Computed values

MoCo2 (Fd-3m) (on the lattice of NbCo2) was studied in LDA (VWN), where its net moment equals 0.4 μB per atom.
Within DFT (PBEsol), Mg3ZnSe4 (P-43m) (remark: without LO-TO splitting) is found to have a top optical phonon of 304 cm⁻¹.
SnSi4Ge5 (R3m) (+1% biaxial strain in the (11-20) plane) was studied in GFN1-xTB (tight binding) (remark: doubtful: the k-mesh, or the interpolation on it, may be too coarse), where its density of states within about 0.2 eV of the Fermi level equals 0.066 states/eV per atom.
TaCdSe2 (P-6m2) was studied in DFT (PBE) (remark: without LO-TO splitting), where its top optical phonon equals 268 cm⁻¹.
Within DFT-LDA, HfZr3S8 (P-4m2) is found to have a lowest optical phonon at the zone centre (negative if imaginary) of -59.68 cm⁻¹.
Hf2ZrTiO8 (P-42m) (-0.5% biaxial strain in the (001) plane) was studied in DFT-LDA, where its calculated smallest direct gap equals 3.408 eV.
fcc Ta was studied in TPSS (remark: doubtful: the cell is unstable against strain in DFT), where its elastic constant C11 equals 120.5 GPa, its elastic constant C12 equals 243.4 GPa and its elastic constant C44 equals 70.70 GPa.
pretulite (ScPO4) was studied in PET-OMAD-S (machine-learned potential), where its lowest optical phonon at the zone centre (negative if imaginary) equals 118.8 cm⁻¹.
sapphire (Al2O3) was studied in DFT (PBEsol) (remark: without LO-TO splitting), where its top optical phonon equals 734 cm⁻¹. In the lab, it shows a highest zone-centre phonon of 751 cm⁻¹ (corundum, ceramic, Raman backscattering).
Ca2NH (P-3m1) was studied in PET-OMAD-S (machine-learned potential), where its lowest optical phonon at the zone centre (negative if imaginary) equals 180.5 cm⁻¹.
Within WC, CuZrN2 (R-3m) is found to have a density of states within about 0.2 eV of the Fermi level of 0.889 states/eV per atom, a mean Fermi velocity of 2.909 10⁵ m/s and a largest spin moment on one atom of 0.000 μB.
Within DFT (PBE), a sheet of MoS2 is found to have a lowest optical phonon at the zone centre (negative if imaginary) of 275.3 cm⁻¹.
BiAlO3 (I4/mcm) was studied in DFT (PBE), where its mean electron mass equals 0.23 electron masses.
Within r2SCAN meta-GGA, Ta2WMoP4 (Pmm2) is found to have an energy of formation of -0.8 eV per atom.
HfZr3Si4Se4 (I4mm) was studied in MACE-MPA-0 (machine-learned potential) (remark: doubtful: it relaxed to a cell whose proportions differ from the given one's by over 8%), where its shear modulus (Hill average) equals 78.42 GPa, its Young's modulus (Hill average) equals 185.3 GPa, its elastic constant C11 equals 268.8 GPa, its elastic constant C12 equals 48.89 GPa, its elastic constant C13 equals 54.43 GPa and its elastic constant C33 equals 103.4 GPa.
WTcO6 (P4/mmm) was studied in PET-OMat-S (machine-learned potential), where its volume equals 14 Å³ per atom.